Calculated properties

1. Sc8As4S3 in C2/m: vdW-DF2 DOS within ~0.4 eV of E_F 0.465 states/eV per atom
2. Sc2HfB6 in P6/mmm, V_{B}⁰ defect, 27-atom cell: WC DOS within ~0.4 eV of E_F 0.314 states/eV per atom
3. ordered Ta3W0.5Mo0.5 in I4/mmm, Mo_{W}⁰ defect, 32-atom cell: N12 DOS within ~0.4 eV of E_F 1.106 states/eV per atom
4. WMoRu4Ir2 in Amm2, neutral Ru vacancy (site 2 of 3), 32-atom cell: HSE06 DOS within ~0.4 eV of E_F 0.454 states/eV per atom
5. InCu5 in Pm: WC DOS within ~0.4 eV of E_F 0.306 states/eV per atom
6. TiTe3 in P21/m: r2SCAN+D3(BJ) DOS within ~0.4 eV of E_F 0.334 states/eV per atom
7. Ti2Si2MoC5 in R3m, Ga_{Si} defect (site 2 of 2), 1 in 8: r2SCAN+D3(BJ)-ATM DOS within ~0.4 eV of E_F 0.307 states/eV per atom
8. HfNi2Ru4Zn in Amm2: r2SCAN+rVV10 DOS within ~0.4 eV of E_F 0.897 states/eV per atom, HfNi6Zn–HfRu6Zn mixing energy (P-6m2 endmembers as reference) 1.060 meV atom⁻¹
9. YScAgCu in P4mm, Li_{Cu} defect, 1 in 8: LDA DOS within ~0.4 eV of E_F 0.893 states/eV per atom
10. Ca3Mg2Ag in P4/mmm, Mg_{Ag}⁰ defect, 24-atom cell: r2SCAN DOS within ~0.4 eV of E_F 0.750 states/eV per atom
11. Hf2Mn3Ga in P63/mmc, Pb_{Ga} defect, 1 in 6: PBEsol DOS within ~0.4 eV of E_F 1.051 states/eV per atom
12. fluorite-type CoSi2 in Fm-3m, As substituting for Co, 1 in 8: OFR2 DOS within ~0.4 eV of E_F 0.232 states/eV per atom
13. La2Zn3Ga4Sn in C222, Lu_{La} defect, 1 in 6: PBEsol DOS within ~0.4 eV of E_F 0.313 states/eV per atom
14. PtAgF6 in P-31c: OFR2 DOS within ~0.4 eV of E_F 0.768 states/eV per atom
15. Ni3Ti-type TiPt3: r2SCAN DOS within ~0.4 eV of E_F 0.503 states/eV per atom
16. Fe2RhNi9 in P4/mmm: PBEsol DOS within ~0.4 eV of E_F 1.116 states/eV per atom, spin polarization near the Fermi level -48.98 %, maximum local spin moment 2.882 μB
17. Ca3Ni7B2 in C2/m, Fe substituting for Ni (12-fold site), 1 in 21: N12 DOS within ~0.4 eV of E_F 0.482 states/eV per atom, spin polarization near the Fermi level -13.43 %, total spin magnetic moment of the cell 1.485 μB, maximum local spin moment 1.519 μB
18. UAsS in P4/nmm: LDA DOS within ~0.4 eV of E_F 1.702 states/eV per atom, spin polarization near the Fermi level 57.94 %, maximum local spin moment 1.727 μB; vs experiment: ordered moment 1.24 μB (for U, by neutron scattering)
19. Ca6Sn2NS in Fm-3m, Na substituting for Ca, 1 in 18: r2SCAN DOS within ~0.4 eV of E_F 0.502 states/eV per atom
20. SrIrCuZn in R3m: HSE06 DOS within ~0.4 eV of E_F 0.349 states/eV per atom
21. In4AlGa3N2As6 in Cm: HSE06 DOS within ~0.4 eV of E_F 0.028 states/eV per atom
22. CaPtAs in P-6m2, Sr_{Ca} defect, 12.5% Sr: PBEsol (remark: doubtful) DOS within ~0.4 eV of E_F 0.423 states/eV per atom
23. Ag5Cu3 in Cm: PBEsol DOS within ~0.4 eV of E_F 0.287 states/eV per atom
24. Pt2In3 in P-3m1, Sn_{In} defect (11-fold site), 1 in 18: HSE06 DOS within ~0.4 eV of E_F 0.212 states/eV per atom
25. TaW5Mo2 in I4/mmm, V_{Mo}⁰ defect, 32-atom cell: MS-PBEl DOS within ~0.4 eV of E_F 0.498 states/eV per atom
26. Ta2W3S10 in P1, Br substituting for S (site 10 of 10), 1 in 20: r2SCAN+D3(BJ) DOS within ~0.4 eV of E_F 0.275 states/eV per atom
27. Mn3Co2IrSi6 in C2/m: HSE06 DOS within ~0.4 eV of E_F 0.139 states/eV per atom, shear modulus (VRH average) 86.45 GPa, Young's modulus (Voigt–Reuss–Hill average) 233.6 GPa, maximum zone-centre vibrational frequency of the computational cell 430.3 cm-1, MnCoSi2–MnIrSi2 mixing energy (P4/mmm endmembers as reference) 20.23 meV atom⁻¹, Poisson's ratio ν_H in the Hill approximation 0.351
28. Ti10Ga6C in P-31m: BEEF-vdW DOS within ~0.4 eV of E_F 0.950 states/eV per atom
29. CrCo7 in Fm-3m: r2SCAN DOS within ~0.4 eV of E_F 0.907 states/eV per atom, spin polarization near the Fermi level -8.12 %, maximum local spin moment 2.314 μB
30. SrLaCoH6 in F-43m, neutral La vacancy, 36-atom cell: PBEsol DOS within ~0.4 eV of E_F 0.303 states/eV per atom, maximum local spin moment 0.000 μB
31. HfTiMoNi in F-43m: PBEsol DOS within ~0.4 eV of E_F 0.632 states/eV per atom
32. Heusler ZrAu2In, Cu_{Au} defect, 1 in 16: HSE06 DOS within ~0.4 eV of E_F 0.278 states/eV per atom